First-principles data

Calculations on zincblende AlAs (space group F$\bar{4}$3m, no. 216) with PBEsol yield a V/N of 22.9 Å^3/atom. Experimentally, it has a volume of 22.67 Å³/atom (diffraction).

Calculations on rutile TiO2 (space group P42/mnm) (-3% biaxial strain in the (001) plane, other dimensions held) with PBEsol yield a minimum optical phonon frequency ω$_{min}$ at the Γ point (imaginary modes negative) of 51.74 cm⁻¹.

Calculations on Ca3ZnO4 (space group P-6m2) with rigid-ion Morse (force field) yield a V/N of 15.6 Å^3/atom.

Calculations on Ti3MoSi2C6 (space group C2) (-1% biaxial strain in the (001) plane) with SevenNet-0 (machine-learned potential) yield a total energy per atom referenced to zero strain of 1.249 meV/atom and a mean in-plane normal stress in the tension-positive convention of -1.654 GPa.

With PET-OMat-S (machine-learned potential), we obtain for PtCo$_{2}$Si$_{6}$ (space group P$\bar{3}$m1, no. 164) (remark: without LO-TO splitting) a maximum zone-center phonon frequency (no LO-TO splitting) of 380 cm⁻¹.

Calculations on Mg$_{2}$CaAs$_{2}$ (space group P$\bar{3}$m1, no. 164) with HSE06@PBE yield a theoretical minimum direct band gap of 2.398 eV.

With PBEsol, we obtain for Pt$_{3}$Zn$_{3}$Si$_{2}$ (space group Pmmm, no. 47) (at 4 GPa) a density of states N(E) averaged over approximately E$_{F}$ ± 0.2 eV of 0.289 states/eV per atom.

Calculations on PtMnSe$_{2}$ (space group P$\bar{3}$m1, no. 164) with PBEsol yield a magnetization M of 0.00 μB/atom.

Calculations on ZrSc$_{2}$BaO$_{6}$ (space group P2$_{1}$/c, no. 14) with PBEsol yield a V/N of 15.1 Å^3/atom.

Calculations on wurtzite MgO with PET-MAD-S 1.6 (machine-learned potential) yield a Hill-averaged shear modulus G$_{H}$ of 43.99 GPa, a polycrystalline Young's modulus (Hill) of 117.0 GPa, a C11 of 196.3 GPa, a C12 of 100.8 GPa, a C13 of 97.53 GPa and a C33 of 109.9 GPa. When MgO (Fm-3m) is measured, the shear modulus is 129 GPa (isotropic-solid value) and the Young's modulus is 303.4 GPa (ceramic).

Calculations on stishovite (SiO2) (space group P42/mnm) with PBE0@PBE yield a theoretical energy gap of 7.91 eV. In experiments on it, the optical gap is 8.75 eV (single crystal, 290 K, optical absorption threshold).

Calculations on 2H-AlAuO$_{2}$ (space group P6$_{3}$/mmc, no. 194) with HSE06@PBE yield a theoretical energy gap of 1.57 eV.

With r²SCAN, we obtain for hexagonal FeTe (+0.5% uniaxial strain along [0001]) a density of states N(E) averaged over approximately E$_{F}$ ± 0.2 eV of 0.828 states/eV per atom, an average Fermi velocity of 3.385 10⁵ m/s, a degree of spin polarisation around E$_{F}$ of -37.70 % and a max. atomic spin moment m$_{s}$ of 2.218 μB. As measured, unstrained FeTe (P4/nmm) has an ordered moment of 2 μB (for Fe, approximate, slightly off-stoichiometric).

Calculations on Ge$_{2}$ScGa$_{3}$S$_{8}$ (space group C222, no. 21) with PBE yield a theoretical energy gap of 0.00 eV.

With PBE, we obtain for PtAgCuNi (space group Pmmm) (remark: doubtful) a magnetization M of 0.07 μB/atom.

Calculations on SnTi$_{2}$Pb$_{3}$O$_{9}$ (space group P4mm, no. 99) with r²SCAN+rVV10 yield a hole conductivity effective mass (directional harmonic mean) of 0.597 m_0.

With PBE0@PBE, we obtain for MoSeTe (space group P3m1, no. 156) (+0.75% biaxial strain in the (0001) plane) a theoretical energy gap of 1.41 eV.

Calculations on Al (space group Fm-3m) with PBE yield a density of states N(E) averaged over approximately E$_{F}$ ± 0.2 eV of 0.389 states/eV per atom, an average Fermi velocity of 14.97 10⁵ m/s, a Hill-averaged shear modulus G$_{H}$ of 32.06 GPa, a polycrystalline Young's modulus (Hill) of 84.62 GPa, a C11 of 114.6 GPa and a C12 of 60.03 GPa. In experiments on it, the shear modulus is 24.5 GPa (annealed), the Young's modulus is 69 GPa (wire), the C11 is 106.43 GPa (single crystal, 300 K) and the C12 is 60.4 GPa (at room temperature, on a single crystal).

With PBE, we obtain for Hf3Zr2N5 (space group Immm) a density of states N(E) averaged over approximately E$_{F}$ ± 0.2 eV of 0.304 states/eV per atom.

Calculations on InAlP2 (space group P3m1) (-1% biaxial strain in the (11-20) plane) with GW (G₀W₀@PBE) yield a theoretical minimum direct band gap of 2.335 eV. In experiments on Al0.5In0.5P (alloy, F-43m), the smallest direct gap is 2.61 eV (film, 6e+17 carriers per cm³, p-type cladding layer in laser structure, photoreflectance).

Calculations on a 2D form of TaHfSe$_{4}$ with PBEsol+SOC yield a density of states N(E) averaged over approximately E$_{F}$ ± 0.2 eV of 0.381 states/eV per atom.

With PBE+U, we obtain for Ni$_{2}$Sc$_{2}$Ba$_{4}$O$_{9}$ (space group Fmmm, no. 69) a magnetization M of 0.00 μB/atom.

With PBE, we obtain for NbTaAgLiO$_{6}$ (space group R3, no. 146) a theoretical minimum direct band gap of 2.307 eV.

With PBEsol, we obtain for FeTiBa$_{2}$O$_{6}$ (space group P4/mmm, no. 123) a density of states N(E) averaged over approximately E$_{F}$ ± 0.2 eV of 0.170 states/eV per atom, a degree of spin polarisation around E$_{F}$ of -41.11 %, a Hill-averaged shear modulus G$_{H}$ of 107.3 GPa, a polycrystalline Young's modulus (Hill) of 264.1 GPa, a C11 of 275.6 GPa and a C12 of 102.2 GPa.

Calculations on rhombohedral GeTe (+2% biaxial strain in the (0001) plane, other dimensions held) with GW (G₀W₀@PBE) yield a theoretical minimum direct band gap of 0.629 eV.

With r²SCAN+rVV10, we obtain for a 2D form of GeSc$_{2}$Se$_{4}$ (-1.5% biaxial strain in its plane) (remark: doubtful) an EA of 5.02 eV.

Calculations on ordered W$_{0.25}$Mo$_{0.75}$O$_{3}$ (space group Pm, no. 6) (+2% uniaxial strain along [100]) with rVV10 yield a cell parameter a of 3.985 Å, a b-axis lattice constant of 3.719 Å, a cell length c of 14.03 Å, a density ρ of 5.301 g/cm3, a mean NN distance of 1.782 Å and a distance from oxygen to the closest atom in its first coordination shell of 1.689 Å.

Calculations on Ni$_{2}$CoMn (space group Pmmm, no. 47) (+0.5% uniaxial strain along [001]) with r²SCAN yield a magnetization M of 0.00 μB/atom.

Calculations on CrMn22B3C3 (space group R3m) with PBE yield a cell parameter a of 7.378 Å and a cell length c of 18.06 Å.

Calculations on hexagonal La$_{2}$O$_{3}$ (space group P$\bar{3}$m1, no. 164) (+4.5% shear strain between [1-100] and [11-20]) with GW (G₀W₀@PBE) yield a theoretical energy gap of 5.33 eV. When unstrained La2O3 (P-3m1) is measured, the band gap is 6.0 eV.

With PBEsol+D3, we obtain for In$_{2}$Zn$_{2}$O$_{5}$ (space group P6$_{3}$/mmc, no. 194) a V/N of 12.9 Å^3/atom.

Calculations on InTe (space group Pm$\bar{3}$m, no. 221) with r²SCAN yield a K$_{0}$ of 42 GPa. Experimentally, InTe (Pm-3m) has a bulk modulus of 90.2 GPa (8-coordinate, high-pressure phase).